DFT results

monoclinic Cl₈Ge₃ in P2₁/c, no. 14, under uniaxial strain of +1.6% in the [010] direction
functional: DFT (LDA)
remark: doubtful
me*: 1.42 m_e

TaSnSe4 in P-6m2
functional: PBE+D3(BJ)
electronic DOS in a window of about ±0.2 eV centered on the Fermi energy: 0.521 states/eV per atom
Drude plasma energy ħω_p averaged over directions: 2.497 eV
intraband plasma energy for polarisation parallel to the basal plane: 2.713 eV
free-carrier plasma energy in the c direction: 1.997 eV
bulk resistivity × MFP, directional mean: 26.25 10⁻¹⁶ Ω m²
(ρλ)_ab: 21.57 10⁻¹⁶ Ω m²

zinc blende AlP in F4̄3m, no. 216, under uniaxial strain of +3% in the [001] direction
functional: DFT (PBEsol)
ΔE vs. the undeformed cell: 4.945 meV/atom
applied uniaxial stress (σ > 0 for tension): 2.685 GPa

Li4Mn3In3O12 in F222
functional: PBE+U
largest local magnetic moment (spin contribution): 3.720 Bohr magnetons

tetragonal Au₃Ni₅ in I4/mmm, no. 139
functional: DFT (LDA)
electronic DOS in a window of about ±0.2 eV centered on the Fermi energy: 1.584 states/eV per atom
spin polarisation near the Fermi level: -69.66 %
largest local magnetic moment (spin contribution): 0.522 Bohr magnetons

cubic AgCd₂Rh in Fm3̄m, no. 225
functional: DFT (PBE)
remark: without LO-TO splitting
highest-frequency Γ mode without LO–TO splitting: 154 cm^-1

orthorhombic Bi₂Se₃ in Pnma, no. 62, -3% (010) biaxial strain
functional: DFT (LDA)
computed E_gap: 0.69 eV
experiment: unstrained Bi2Se3 (tetradymite, R-3m): band gap = 0.27 eV (298 K)

monoclinic Ge₂SiSn in Pm, no. 6, +1.5% (100) biaxial strain
functional: DFT (r2SCAN)
electronic DOS in a window of about ±0.4 eV centered on the Fermi energy: 0.048 states/eV per atom
ΔE vs. the undeformed cell: 4.489 meV/atom
half-trace of the in-plane stress tensor (compression negative): 2.056 GPa

tetragonal Co₂Si₂Zr in I4/mmm, no. 139
functional: DFT (r2SCAN)
DOS at EF: 0.409 states/eV per atom

Co2Pd3Si10 in I4/mmm
functional: DFT (PBEsol)
volume per atom: 14.3 Å³ per atom

SrCaTi2O6 in I-42m, -2.4% biaxial strain in the (001) plane
functional: MACE-MPA-0 (machine-learned potential)
volume per atom: 11.5 Å³ per atom

orthorhombic Si₃Sn in Fmm2, no. 42, under uniaxial strain of +3% in the [001] direction
functional: GFN1-xTB (tight binding)
ΔE vs. the undeformed cell: 4.823 meV/atom
applied uniaxial stress (σ > 0 for tension): 2.045 GPa

rock-salt BaS in Fm-3m, +1% biaxial strain in the (001) plane
functional: WC
volume per atom: 32.6 Å³ per atom
experiment: unstrained BaS (Fm-3m): volume = 32.58 Å³/atom (diffraction)

Ti3VSi2Ge2 in Pmmm, at 4 GPa
functional: DFT (PBE)
volume per atom: 14.6 Å³ per atom

rhombohedral AlInN₄Sc₂ in R3m, no. 160, +1.5% (0001) biaxial strain
functional: DFT (PBEsol)
direction-averaged hole mass mh (harmonic mean): 0.609 m_e
ΔE vs. the undeformed cell: 7.009 meV/atom
half-trace of the in-plane stress tensor (compression negative): 6.968 GPa

infinite-layer SrCuO2 in P4/mmm
functional: AM05
remark: doubtful
electronic DOS in a window of about ±0.2 eV centered on the Fermi energy: 0.188 states/eV per atom

rhombohedral GeNi₄Si₃ in R3, no. 146, -3.6% (0001) biaxial strain
functional: DFT (LDA)
computed E_gap: 0.00 eV

hexagonal MoSe₄W in P6̄m2, no. 187, -1.2% (0001) biaxial strain
functional: PBE0@PBE
computed direct band gap: 2.793 eV
experiment: unstrained MoSe4W (alloy, P63/mmc): smallest direct gap = 1.6 eV (80 K, reflectance)

alpha-cristobalite O₂Si in P4₁2₁2, no. 92
functional: MACE-MPA-0 (machine-learned potential)
Debye temperature from elastic wave velocities: 555.2 K
experiment: Debye temperature = 475 K (cristobalite, low-temperature limit)

cubic Br₃CsPb in Pm3̄m, no. 221, +1.5% biaxial strain parallel to (001), zero out-of-plane strain
functional: DFT (LDA)
me*: 0.18 m_e

elpasolite Cs2NaBiF6 in Fm-3m
functional: PET-MAD-S 1.6 (machine-learned potential)
lowest optical phonon frequency at Γ (imaginary shown as negative): 58.71 cm^-1

corundum-type Ti2O3 in R-3c
functional: DFT (PBE)
remark: doubtful
electronic DOS in a window of about ±0.2 eV centered on the Fermi energy: 0.405 states/eV per atom

rock salt SeY, -3% (001) biaxial strain
functional: MACE-MPA-0 (machine-learned potential)
volume per atom: 22.8 Å³ per atom
experiment: unstrained SeY (Fm-3m): volume = 23.19 Å³/atom (diffraction)

hexagonal GeHfRh in P6̄2m, no. 189, +1% (0001) biaxial strain
functional: DFT (r2SCAN)
volume per atom: 16.4 Å³ per atom

rhombohedral O₃SrTi in R3m, no. 160, +2.25% biaxial strain parallel to (112̄0), zero out-of-plane strain
functional: DFT (PBE)
remark: doubtful: the cells may differ in a second way, such as a distortion that only some of them made, so their differences needn't come from the stated change
nearest-neighbor distance averaged over all atoms: 2.037 angstrom
minimum first-shell coordination distance d_min of O: 1.867 angstrom
longest O bond length in the first coordination shell: 2.183 angstrom

CuGaI3Br in Cm
functional: PBE+D3(BJ)
length of lattice vector a: 13.18 angstrom
unit cell dimension b: 3.914 angstrom
c-axis lattice parameter: 6.969 angstrom
ρ: 5.573 g/cm³
nearest-neighbor distance averaged over all atoms: 2.688 angstrom
angle between the a and c axes of the conventional cell: 100.2 deg

trigonal C₇Si₄Sn₅ in P3m1, no. 156
functional: DFT (PBEsol)
volume per atom: 14.6 Å³ per atom

HfGeSi2O8 in I-4m2, +1.6% biaxial strain in the (001) plane
functional: DFT (PBE)
length of lattice vector a: 6.548 angstrom
c-axis lattice parameter: 5.966 angstrom
ρ: 5.651 g/cm³
nearest-neighbor distance averaged over all atoms: 1.720 angstrom
minimum first-shell coordination distance d_min of O: 1.636 angstrom
longest O bond length in the first coordination shell: 1.654 angstrom

SbSBr in Pnma, +1.2% biaxial strain in the (100) plane
functional: PBE+D3(BJ)
direction-averaged hole mass mh (harmonic mean): 0.729 m_e
ΔE vs. the undeformed cell: 1.072 meV/atom
half-trace of the in-plane stress tensor (compression negative): 0.567 GPa

tetragonal F₂HK, under uniaxial strain of +0.75% in the [110] direction
functional: DFT (PBEsol)
remark: without LO-TO splitting
highest-frequency Γ mode without LO–TO splitting: 1643 cm^-1
experiment: unstrained F2HK (I4/mcm): highest zone-centre phonon = 1450 cm⁻¹ (infrared absorption between 90 and 293 K)

rhombohedral Mn₃O₆PdRb₂ in R3m, no. 160
functional: PBE+U
heat of formation: -1.52 eV atom⁻¹

NaLaHf2O6 in I-42m, +1% uniaxial strain along [001]
functional: DFT (PBEsol)
direction-averaged hole mass mh (harmonic mean): 1.148 m_e
ΔE vs. the undeformed cell: 1.181 meV/atom
applied uniaxial stress (σ > 0 for tension): 3.010 GPa